Computed values

Task: estimate the PBEsol result for TaNbVW in F-43m.
Answer: phonon-limited resistivity at 300 K 12.0 μΩ cm

Q: What does PBEsol give for ordered Hf0.5Ti0.5N in Pmma (on the lattice of HfMoN2)?
A: The phonon-limited resistivity at 300 K is 24.5 μΩ cm.

Q: What does PBEsol give for BaGa2Ge2 in I4/mmm?
A: The phonon-limited resistivity at 300 K is 44.1 μΩ cm.

Task: estimate the PBEsol result for PdSn in P6_3/mmc (on the lattice of AuSn).
Answer: phonon-limited resistivity at 300 K 14.1 μΩ cm

As measured, unstrained IrO2 (P42/mnm) has a resistivity of 30 μΩ cm (295 K).
Q: What does PBEsol give for rutile-type iridium oxide (+2% uniaxial strain along [100], other dimensions held)?
A: The phonon-limited resistivity at 300 K is 8.5 μΩ cm.

Q: What does r²SCAN give for SrMgCu2 in R3m?
A: The phonon-limited resistivity at 300 K is 13.8 μΩ cm.

Task: estimate the PBEsol result for NbMo5 in Cmmm (on the lattice of VMo5).
Answer: phonon-limited resistivity at 300 K 4.6 μΩ cm

Task: estimate the r²SCAN result for CdAgCu in I4mm.
Answer: phonon-limited resistivity at 300 K 4.6 μΩ cm

Task: estimate the PBEsol result for TiNiSi in C2/m.
Answer: phonon-limited resistivity at 300 K 46.2 μΩ cm

Q: What does r²SCAN give for Ti4RuAlC2 in P-6m2 (remark: doubtful)?
A: The phonon-limited resistivity at 300 K is 66.3 μΩ cm.

In the lab, ZrAs (P63/mmc) at ambient pressure shows a resistivity of 393 μΩ cm (powder, 300 K, four-lead).
Task: estimate the PBEsol result for TiP-type ZrAs in P63/mmc (at 10 GPa).
Answer: phonon-limited resistivity at 300 K 24.8 μΩ cm

Task: estimate the PBEsol result for TaNbWRu in P4mm.
Answer: phonon-limited resistivity at 300 K 15.1 μΩ cm

Task: estimate the r²SCAN result for MoAlB4 in Immm.
Answer: phonon-limited resistivity at 300 K 26.0 μΩ cm

Task: estimate the PBEsol result for V5RuSi2 in P-4m2.
Answer: phonon-limited resistivity at 300 K 45.4 μΩ cm

Task: estimate the r²SCAN result for RuCo2NiSi8 in P4/mmm (+3% biaxial strain in the (001) plane).
Answer: phonon-limited resistivity at 300 K 36.5 μΩ cm

Q: What does PBEsol give for HfTi3C4 in Pm-3m?
A: The phonon-limited resistivity at 300 K is 15.5 μΩ cm.

Q: What does PBEsol give for V4SiC2S in P-6m2?
A: The phonon-limited resistivity at 300 K is 31.1 μΩ cm.

Task: estimate the r²SCAN result for ordered TaW0.5Mo0.5 in P4/mmm.
Answer: phonon-limited resistivity at 300 K 6.4 μΩ cm

Task: estimate the r²SCAN result for GaAl3 in Cmmm.
Answer: phonon-limited resistivity at 300 K 3.7 μΩ cm

Task: estimate the r²SCAN result for NbPt in P4/nmm.
Answer: phonon-limited resistivity at 300 K 15.2 μΩ cm

Task: estimate the PBEsol result for BaPd2Sb in R-3m.
Answer: phonon-limited resistivity at 300 K 28.0 μΩ cm

Q: What does PBEsol give for NbPd6Zn in P4/mmm?
A: The phonon-limited resistivity at 300 K is 19.5 μΩ cm.

Task: estimate the r²SCAN result for NbHfB2 in Amm2.
Answer: phonon-limited resistivity at 300 K 14.0 μΩ cm

Q: What does r²SCAN give for Li2RhIn in F-43m?
A: The phonon-limited resistivity at 300 K is 8.3 μΩ cm.

Q: What does r²SCAN give for PdAg in Fd-3m?
A: The phonon-limited resistivity at 300 K is 3.7 μΩ cm.

Task: estimate the PBEsol result for Ti4Rh in R-3m.
Answer: phonon-limited resistivity at 300 K 53.0 μΩ cm

Q: What does r²SCAN give for YAuCu in I4mm?
A: The phonon-limited resistivity at 300 K is 16.8 μΩ cm.

Task: estimate the PBEsol result for MgTi2Rh3 in P4/mmm.
Answer: phonon-limited resistivity at 300 K 44.6 μΩ cm

Task: estimate the PBEsol result for ScVB4 in Immm (on the lattice of ScTaB4).
Answer: phonon-limited resistivity at 300 K 15.1 μΩ cm

Q: What does r²SCAN give for VNb3C2N2 in P3m1?
A: The phonon-limited resistivity at 300 K is 39.2 μΩ cm.

Q: What does r²SCAN give for TiZnIn2 in P4/mmm?
A: The phonon-limited resistivity at 300 K is 10.4 μΩ cm.

Q: What does r²SCAN give for Pt3Zn in I4/mmm (on the lattice of Ir3Zn)?
A: The phonon-limited resistivity at 300 K is 29.3 μΩ cm.